Crystal  Space group  System  experiment  Method  Result
Hf2ZrSi2  P4/mbm  -  -  r²SCAN  share of the positive part of the expansion at 300 K that modes with a negative Grüneisen parameter cancel, by r2SCAN 0.00 %; mean linear thermal expansion at 300 K in the full quasi-harmonic approximation by r2SCAN 7.4 10⁻⁶/K; thermal pressure coefficient from 300 to 1000 K by r2SCAN 3.30 MPa/K
Sc3MgRu4  Im-3m  (411) surface plane  -  r²SCAN  surface energy 1.6 J/m2
YAuS2  P63/mmc  -  -  r²SCAN  bulk modulus 61 GPa
MgTeO4  P21/c  temperature: 300  -  r²SCAN  lattice thermal conductivity in its best direction at 300 K by the Boltzmann equation in r2SCAN 25.18 W/(m K); mean lattice thermal conductivity with one isotope of each element at 300 K by the Boltzmann equation in r2SCAN 19.25 W/(m K); share of the heat-carrying phonons' scattering that is by four-phonon collisions at 300 K by the Boltzmann equation in r2SCAN 3.0 %; free path beyond which half of the heat is carried at 300 K by the Boltzmann equation in r2SCAN 51.6 nm; lattice thermal conductivity along a at 300 K by the Boltzmann equation in r2SCAN 13.98 W/(m K); lattice thermal conductivity along b at 300 K by the Boltzmann equation in r2SCAN 17.35 W/(m K)
Y3U2Ru4  I4/mmm  (109) surface plane  -  r²SCAN  surface energy 1.5 J/m2
Ac2Ga2Te  R-3m  (10-11) surface  -  r2SCAN+D4  work function 2.5 eV
defect chalcopyrite CdGa2Te4  I-4  -  volume = 31.32 Å³/atom (diffraction)  HSE  volume 33 Å³/atom
Magnéli phase V5O9  P-1  -  -  r2SCAN+U  density 4.67 g/cm³; energy above competing phases 3 meV/atom; states at Fermi level 0.12 per eV per atom